Crystal & Symmetry & System & Functional & V/N [A^3/atom] & experimental value \\
\hline
clinopyroxene MgGeO3 & C2/c & +1.2% uniaxial strain along [001] & GGA-PBEsol & 11.0 & unstrained MgGeO3 (C2/c): volume = 10.88 Å³/atom (293 K, diffraction) \\